Simulation summary

[DFT (PBEsol)] ordered CdS0.25Se0.25Te0.5 [R3m], under an applied pressure of 3 GPa: min. optical phonon freq. at Γ (imag. as negative) = 47.32 cm^-1
[DFT (PBEsol)] Na2HgSnCl6 [R3]: min. optical phonon freq. at Γ (imag. as negative) = 51.64 cm^-1
[HSE06 hybrid DFT] L12 Pt3Ag, -1% uniaxial deformation along [110]: min. optical phonon freq. at Γ (imag. as negative) = 124.5 cm^-1
[r2SCAN meta-GGA] Ga2AlP3 [I-4m2], under an applied pressure of 1.5 GPa: min. optical phonon freq. at Γ (imag. as negative) = 103.3 cm^-1, Tr(κL)/3 at 300 K = 53.63 W/m·K, in-plane (⊥ c) lattice thermal conductivity at 300 K = 57.71 W/m·K, average κL at 300 K (isotopically pure) = 55.39 W/m·K
[rVV10] 1T-HfSe2, +0.8% uniaxial deformation along [1-100]: min. optical phonon freq. at Γ (imag. as negative) = 82.44 cm^-1
[optB88-vdW] 3R-WS2, -1.6% uniaxial deformation along [1-100]: min. optical phonon freq. at Γ (imag. as negative) = 289.3 cm^-1
[SevenNet-0 (machine-learned potential)] MgGa2 [R-3m]: min. optical phonon freq. at Γ (imag. as negative) = 114.6 cm^-1
[rVV10] Hf2ZrSnSe8 [P3m1], sheared by +1.2% between the [11-20] and [0001] axes: min. optical phonon freq. at Γ (imag. as negative) = 14.40 cm^-1
[r2SCAN meta-GGA] BaMg2As2O8 [R-3]: min. optical phonon freq. at Γ (imag. as negative) = 78.45 cm^-1, average high-frequency dielectric constant = 2.987, directionally averaged long-wavelength refractive index = 1.728, Δn (ne − no) = -0.016
[DFT-LDA] Al2NP [P3m1]: min. optical phonon freq. at Γ (imag. as negative) = 75.28 cm^-1
[PET-OMAD-S (machine-learned potential)] Cu2SiTe3 [Cmc21]: min. optical phonon freq. at Γ (imag. as negative) = 35.52 cm^-1
[DFT (PBEsol)] LuIn4GaN6 [C2/m]: min. optical phonon freq. at Γ (imag. as negative) = -33.18 cm^-1
[vdW-DF3-opt2] V2Te [P4/nmm]: min. optical phonon freq. at Γ (imag. as negative) = 30.12 cm^-1
[r²SCAN+rVV10] LiMn3S4F2 [P-3m1], +2% uniaxial deformation along [11-20]: min. optical phonon freq. at Γ (imag. as negative) = 30.16 cm^-1
[DFT (PBEsol)] Zr4N3O [Cmmm]: min. optical phonon freq. at Γ (imag. as negative) = 162.1 cm^-1, electron-phonon coupling parameter = 0.765, average distance an electron travels between collisions at 300 K = 4.467 nm
[PET-MAD-S 1.6 (machine-learned potential)] KTlSi [P-6m2]: min. optical phonon freq. at Γ (imag. as negative) = 27.41 cm^-1
[DFT (PBEsol)] SrB2SiO6 [R-3], same cell size and shape as CaB2SiO6: min. optical phonon freq. at Γ (imag. as negative) = 159.2 cm^-1
[N12] CdIn2S4 [P-42m]: min. optical phonon freq. at Γ (imag. as negative) = 53.27 cm^-1, average high-frequency dielectric constant = 5.457, directionally averaged long-wavelength refractive index = 2.336 [experiment: CdIn2S4 (Fd-3m): refractive index = 2.55; CdIn2S4 (Fd-3m): electronic permittivity = 6.5]
[rev-vdW-DF2] SnSeTe [P-3m1], on the lattice of TiSeTe: min. optical phonon freq. at Γ (imag. as negative) = 36.63 cm^-1
[DFT (PBEsol)] LiGaSbH [P3m1]: min. optical phonon freq. at Γ (imag. as negative) = -99.42 cm^-1, average high-frequency dielectric constant = 12.15, directionally averaged long-wavelength refractive index = 3.485
[DFT (PBEsol)] Cd2HfO4 [C2/m], +1.5% biaxial strain in the (001) plane: min. optical phonon freq. at Γ (imag. as negative) = 52.56 cm^-1
[HISS] ScIrGa2 [Cmcm], under an applied pressure of 4.5 GPa: min. optical phonon freq. at Γ (imag. as negative) = 69.09 cm^-1
[r2SCAN meta-GGA] SrNiP [P-6m2]: min. optical phonon freq. at Γ (imag. as negative) = 130.1 cm^-1
[HSE12s] Mn2N [P63/mmc]: min. optical phonon freq. at Γ (imag. as negative) = 126.5 cm^-1
[DFT (PBEsol)] SrLuO4 [Cm] (remark: doubtful: a missing or small moment may come from starting with too little spin, or none): min. optical phonon freq. at Γ (imag. as negative) = 100.4 cm^-1
[MEAM (force field)] Ti3Co [Immm], +3% shear strain between [100] and [001] (remark: doubtful: it relaxed to a cell whose proportions differ from the given one's by over 8%): min. optical phonon freq. at Γ (imag. as negative) = 122.1 cm^-1
[DFT (PBEsol)] CdGa2PbAs4 [I-42m]: min. optical phonon freq. at Γ (imag. as negative) = 49.01 cm^-1
[HSE06 hybrid DFT] NaAlSbH [P63mc]: min. optical phonon freq. at Γ (imag. as negative) = 40.22 cm^-1
[r2SCAN meta-GGA] Ta3NbCr8 [P-4m2]: min. optical phonon freq. at Γ (imag. as negative) = 110.8 cm^-1
[DFT (PBEsol)] W2Nb [Cmcm], -2.4% isotropic strain within the (100) plane: min. optical phonon freq. at Γ (imag. as negative) = 125.0 cm^-1
[DFT (PBEsol)] Ba4Pd4Te3Se [Imm2], +3% biaxial strain in the (010) plane: min. optical phonon freq. at Γ (imag. as negative) = 43.58 cm^-1
[PET-OMAD-S (machine-learned potential)] MgY3N [Pm-3m], +3% isotropic strain within the (001) plane: min. optical phonon freq. at Γ (imag. as negative) = 116.6 cm^-1